Au2MgSrSi2 [P-3m1]; HSE06 (remark: without LO-TO splitting); highest Γ-point phonon frequency 280 cm⁻¹
LaPt2AgSi2 [P-3m1]; r2SCAN; near-Fermi-level density of states (DOS, window half-width ≈ 0.2 eV) 0.493 states/eV per atom; isotropically averaged Drude plasma energy 5.512 eV; ħω_p,ab 6.427 eV; Drude ħω_p (c-axis component) 2.924 eV; directionally averaged resistivity–mean free path product 11.69 10⁻¹⁶ Ω m²; resistivity–mean free path product in the basal plane 9.156 10⁻¹⁶ Ω m²
zincblende SiGe, shear strain of +1.5% between the [001] and [110] directions; PBEsol on HSE06 bands with spin–orbit coupling; mean mobility of electrons over crystal directions at 300 K 815.4 cm² V⁻¹ s⁻¹; hole mobility at 300 K averaged over x, y and z 2737 cm² V⁻¹ s⁻¹
lead telluride [P63/mmc], uniaxially strained by -0.8% along [11-20]; HSE06; average volume per atom 35.1 Å³ per atom [observed: unstrained PbTe (Fm-3m): volume 33.61 Å³/atom (298 K, diffraction)]